Calculated properties

Calculations on a neutral Ti vacancy in rutile TiO2 in P42/mnm (24-atom cell) with r2SCAN meta-GGA (remark: doubtful) yield a largest on-site spin moment of 0.890 μB.
Measurements on S2Si (Ibam) find a = 5.564 Å (structure determination, on the paper's own axes). Calculations on orthorhombic S₂Si with PBE+D3(BJ) yield an a-axis length of 5.390 Å, a b-axis length of 9.545 Å and a unit cell dimension c of 5.520 Å.